Calculated properties

Within SOGGA, BSi₂As (I4̄2d) (+1.5% biaxial strain in (001), no Poisson relaxation) is found to have an E_strain of 5.800 meV/atom and a ⟨σ∥⟩ (tension positive) of 3.800 GPa.
Ga₃CuIn₂O₆ (C2/m) (under biaxial strain of -3% in the (001) plane) was studied in PBEsol+DMFT, where its largest long-lived d-shell local moment in the paramagnetic state equals 0.014 Bohr magnetons, its largest equal-time local magnetic moment of any d shell equals 0.308 Bohr magnetons and its mass enhancement m*/m equals 1.001.
omega-titanium (-2.4% uniaxial deformation along [11̄00]) was studied in spline MEAM (force field), where its minimum optical phonon frequency ω_min at the Γ point (imaginary modes negative) equals 141.2 cm^-1.
Within DD-r²SCANH, β-V2O5 (P21/m) (+2.4% biaxial strain in the (001) plane) is found to have a theoretical band gap of 3.08 eV. Experiment gives unstrained V2O5 (Pmmn) a band gap of 2.34 eV.
Within PBEsol, Rb2PdF3Cl (Amm2) (+6.75% shear strain between [001] and [010]) is found to have a theoretical band gap of 1.62 eV.
Ge₃Si₂C (I4̄m2) (under an applied pressure of 10 GPa) was studied in PET-OMAD-S (machine-learned potential), where its volume per atom equals 16.4 Å^3/atom.
Within r2SCAN, AgZnZr (P4/nmm) is found to have a volume per atom of 18.1 Å^3/atom.
Within r²SCAN-L, beta-zirconium monosilicide (Cmcm) is found to have a formation energy of -0.88 eV per atom. In the lab, ZrSi (B27 orthorhombic, Pnma) shows a formation enthalpy of -35 kcal/mol.
Within PET-OMat-S (machine-learned potential), Ag₃SbO₄ (P4̄3n) (uniaxial [110] strain of +2%, laterally clamped) is found to have an E_strain of 0.849 meV/atom and a uniaxial normal stress (compression negative) of 0.955 GPa.
Within mBJ, ZrIrSb (F-43m) (-3.6% biaxial strain in the (001) plane, other dimensions held) is found to have a theoretical band gap of 1.43 eV. As measured, unstrained ZrIrSb (F-43m) has an optical gap of 1.9 eV (diffuse reflectance).
CdZnTe2 (P3m1) was studied in r2SCAN, where its energy relative to the R3m phase equals 4.32 meV/atom.
Within PET-OMAD-S (machine-learned potential), Al₅Ru (Pmmm) is found to have a bulk modulus B0 of 116 GPa.
Within PET-OMat-S (machine-learned potential), Mg2BeZnS4 (R3m) is found to have a minimum optical phonon frequency ω_min at the Γ point (imaginary modes negative) of 30.84 cm^-1, an orientation-averaged phonon thermal conductivity at 300 K of 7.522 W m-1 K-1, a lattice thermal conductivity perpendicular to the c axis at 300 K of 9.049 W m-1 K-1, a lattice thermal conductivity parallel to c (300 K) of 4.469 W m-1 K-1 and an isotopically pure lattice thermal conductivity κ_pure at 300 K, averaged over x, y and z of 7.738 W m-1 K-1.
Pt₂IrW₃ (P4/mmm) was studied in r2SCAN, where its volume per atom equals 15.2 Å^3/atom.
Tl2HgSiSe4 (I-42m) was studied in r²SCAN+SOC (remark: doubtful: it includes the strain energy of another functional's geometry), where its formation energy equals -0.33 eV per atom.
ZrSc₂CaO₆ (R3̄) was studied in HSE06, where its theoretical minimum vertical band gap equals 6.196 eV, its polycrystalline shear modulus in the Voigt-Reuss-Hill approximation equals 63.36 GPa, its modulus of elasticity (Hill average) equals 159.1 GPa, its second-order elastic constant C11 equals 303.3 GPa, its second-order elastic constant C12 equals 97.97 GPa and its second-order elastic constant C13 equals 38.29 GPa.
MgCaAsBr (P4/nmm) was studied in LDA, where its mean high-frequency relative permittivity equals 8.338, its static refractive index n(0) averaged over directions equals 2.888 and its ne − no equals -0.396.
HfCdN₂ (R3̄m) was studied in SevenNet-l3i5 (machine-learned potential), where its minimum optical phonon frequency ω_min at the Γ point (imaginary modes negative) equals 52.90 cm^-1.
Within vdW-DF, LaSr₂NaSe₄ (P2/m) is found to have a volume per atom of 31.3 Å^3/atom.
Within PBEsol, HgNaSbTe₄ (I4̄) is found to have a volume per atom of 37.7 Å^3/atom.
Within PET-OMat-S (machine-learned potential), Ag₂SiS₃ (C2/c) is found to have a polycrystalline shear modulus in the Voigt-Reuss-Hill approximation of 12.77 GPa, a modulus of elasticity (Hill average) of 35.31 GPa, an isotropic Poisson ratio (VRH) of 0.383, an aggregate compressional wave velocity VP of 3.977 km/s, a polycrystalline transverse sound velocity of 1.732 km/s and an elastic-constant Debye temperature TD of 207.5 K.
In₇NP₃As₃ (R3m) was studied in PET-OMat-S+D3(BJ) (machine-learned potential), where its bulk modulus B0 equals 63 GPa.
LuScO3 (P21/m) was studied in AM05, where its average electron effective mass equals 1.30 mₑ.
CdBe₃Se₂Te₂ (R3m) was studied in PBEsol, where its bulk modulus B0 equals 60 GPa.